Simulation summary

With DFT-r2SCAN, we obtain for In₁₂RhV₃O₂₈ (P1) a density of 6.53 g/cm³, an energy above competing phases of 85 meV/atom and a cohesive energy of 4.76 eV/atom.
With DFT-r2SCAN, we obtain for a PmAg₂Cd(110) slab (Fm3̄m) a work function of 3.27 eV.
With DFT-r2SCAN, we obtain for Mg2Ru5B4 (Pbam) a calculated band gap of 0.00 eV.
Calculations on a W₂FeB₂(112) slab (Immm) with the study of adsorption in HSE06 (starting from r²SCAN's structures) yield an adsorption energy of O by HSE06 of -1.14 eV.
With DD-r²SCANH with spin-orbit coupling, we obtain for Cs₂TeSe₂ (Cmc2₁) an excess of the least direct gap over the band gap by DD-r2SCANH of 0.04 eV.
With DFT-HSE06, we obtain for luzonite Ga₃AlAs₄ a calculated least direct gap of 1.61 eV, a calculated band gap with spin-orbit coupling of 1.50 eV, a density of 4.85 g/cm³ and an energy above competing phases of 3 meV/atom. As measured, Ga0.75Al0.25As (alloy, F-43m) has a band gap of 1.81 eV (film, 300 K, direct, reflectivity).
Calculations on an interstitial gold atom in tetragonal palladium sulfide with a hydrogen-like model (on r²SCAN's band mass) (remark: a hydrogen-like estimate) yield a defect's donor level by HSE06, below the conduction-band bottom of 0.02 eV.
Calculations on Y2Te3 (Fddd) with DFT-r2SCAN yield a shear modulus of 22 GPa and a Young's modulus of 54 GPa.
Calculations on lautite (CuAsS) with DFT-PBEsol yield a bulk modulus of 80 GPa.
With DFT-r2SCAN, we obtain for Sc₂Ge₃ (Immm) a density of 5.41 g/cm³, an energy above competing phases of 52 meV/atom, a cohesive energy of 4.59 eV/atom and a states at Fermi level of 0.45 per eV per atom.
With DFT-r2SCAN, we obtain for a Sr₂Ir₃O₈(311̄) slab (C2/m) a surface energy of 1.07 J/m2.
With DFT-r2SCAN, we obtain for Cu2CdGeS4 (I-42m) a density of 4.62 g/cm³, an energy above competing phases of -5 meV/atom and a cohesive energy of 3.59 eV/atom. Measurements on Cu2CdGeS4 (orthorhombic, Pmn21) find a density of 4.6067 g/cm³ (X-ray density).
Calculations on Li7W5O16 (P1) with r²SCAN+U+rVV10 yield a density of 7.05 g/cm³ and an energy above competing phases of 53 meV/atom.
Calculations on Li₃Al₂ (R3̄m) with DFT-r2SCAN yield a shear modulus of 38 GPa and a Young's modulus of 86 GPa.
Calculations on Tl₂CdTe₂ (Ibam) with r²SCAN+rVV10 yield a net moment of 0.00 μB/atom.
Calculations on Lu₇Nb₈CrC₁₆ (P1̄) with DFT-PBEsol yield a bulk modulus of 228 GPa.
Calculations on a Pd₅AuIn₃(0001) slab (P6₃/mcm) with DFT-r2SCAN yield a work function of 4.35 eV.
With DFT-r2SCAN, we obtain for a CdBeSi₂N₄(101) slab (I4̄) (remark: may be polar) a surface energy of 2.20 J/m2.
Calculations on Zr₅Ge₂Te₂ (Cmce) with DFT-r2SCAN yield a volume of 21.4 Å³/atom.
With DFT-r2SCAN, we obtain for the (110) surface of Ba4Cu2O7 (Cmmm) (remark: may be polar) a surface energy of 0.92 J/m2.
With DD-r²SCANH with spin-orbit coupling, we obtain for 3R-CuRhO₂ a calculated band gap of 1.89 eV. In the lab, CuRhO2 (R-3m) shows an optical gap of 1.9 eV (roughly, at an unstated temperature, by diffuse reflectance, on a powder).
With DFT (LDA), we obtain for magnesium aluminate spinel a net moment of 0.00 μB/atom.
With DFT-r2SCAN, we obtain for titanium diantimonide (I4/mcm) an energy of formation of -0.42 eV/atom.
With DFT-HSE06, we obtain for In₃SbS₂ (Pmn2₁) a calculated band gap of 0.00 eV.